Crystal	Space group	Functional	Remark	Result	experiment
rhombohedral Pd$_{33}$Se$_{4}$	#146	r²SCAN+rVV10	the magnetic order is undecided	largest atomic moment 0.20 μB; magnetisation 0.07 T; size of the spin polarisation at Fermi level 22 %; lead of parallel spins over the best other order 1 meV per magnetic atom	-
orthorhombic Ni$_{3}$La	#51	r²SCAN+rVV10	the magnetic order is undecided	largest atomic moment 0.33 μB; magnetisation 0.10 T; size of the spin polarisation at Fermi level 45 %; lead of parallel spins over the best other order 1.7 meV per magnetic atom	-
Ba2CaLaFe4O10	Pmmm	r²SCAN+U	-	largest atomic moment 3.75 μB; magnetisation 0.00 T; lead of parallel spins over the best other order -191 meV per magnetic atom	-
Co4Ni5	I4/mmm	DFT-r2SCAN	-	largest atomic moment 1.98 μB; magnetisation 1.33 T; size of the spin polarisation at Fermi level 73 %; lead of parallel spins over the best other order 84 meV per magnetic atom	-
orthorhombic AlNi$_{3}$Fe$_{2}$	#63	DFT-r2SCAN	-	largest atomic moment 2.91 μB; magnetisation 1.21 T; size of the spin polarisation at Fermi level 35 %; lead of parallel spins over the best other order 36 meV per magnetic atom	-
orthorhombic NiFeW$_{2}$B$_{2}$	#31	DFT-r2SCAN	-	largest atomic moment 1.75 μB; magnetisation 0.00 T; size of the spin polarisation at Fermi level 0.00 %; lead of parallel spins over the best other order -23 meV per magnetic atom	-
monoclinic gallium ferrite	#12	DFT-HSE06	-	largest atomic moment 4.02 μB; magnetisation 0.00 T; lead of parallel spins over the best other order -21 meV per magnetic atom	FeGaO3 (Pc2_1n, Pna21): ordered moment 3.9 μB (for Fe, Fe1 site); FeGaO3 (orthorhombic Pc2_1n, Pna21): saturation moment per atom 0.09 μB (ceramic, 5 K, vibrating sample magnetometry)
tetragonal CoZnSe$_{2}$	#122	r²SCAN+rVV10	-	largest atomic moment 2.28 μB; magnetisation 0.00 T; lead of parallel spins over the best other order -118 meV per magnetic atom	-
trigonal Cu$_{23}$O$_{12}$	#164	r²SCAN+U+rVV10	the magnetic order is undecided	largest atomic moment 0.09 μB; magnetisation 0.02 T; size of the spin polarisation at Fermi level 72 %	-
hexagonal AlMn$_{2}$B	#187	DFT-r2SCAN	-	largest atomic moment 2.46 μB; magnetisation 0.00 T; size of the spin polarisation at Fermi level 0.00 %; lead of parallel spins over the best other order -32.4 meV per magnetic atom	-
Ni8Nb15WO48	P1	r²SCAN+U	the magnetic order is undecided	largest atomic moment 1.71 μB; magnetisation 0.04 T; lead of parallel spins over the best other order -4 meV per magnetic atom	-
monoclinic Sr$_{4}$AgO$_{6}$	#15	DFT-r2SCAN	-	largest atomic moment 0.35 μB; magnetisation 0.00 T; lead of parallel spins over the best other order -7 meV per magnetic atom	-